Computed values

* LaCuOSe (P4/nmm), using the r²SCAN-relaxed structure: HSE computed min. direct gap 2.72 eV [measured: band gap = 2.82 eV (tetragonal, direct)]
* rock-salt VO, DFT+U geometry obtained with the r2SCAN functional: mTASK computed bandgap 2.1 eV
* lanthanum orthoferrite (LaFeO3): PBE0 lattice constant a 5.582 Å, b 7.843 Å, c lattice constant 5.534 Å [measured: a = 5.56, b = 7.845, c = 5.544 Å (powder, X-ray diffraction, on the paper's own axes)]
* antifluorite Mg2Pb: r²SCAN volume 26 Å³ per atom [measured: volume = 26.62 Å³/atom (diffraction)]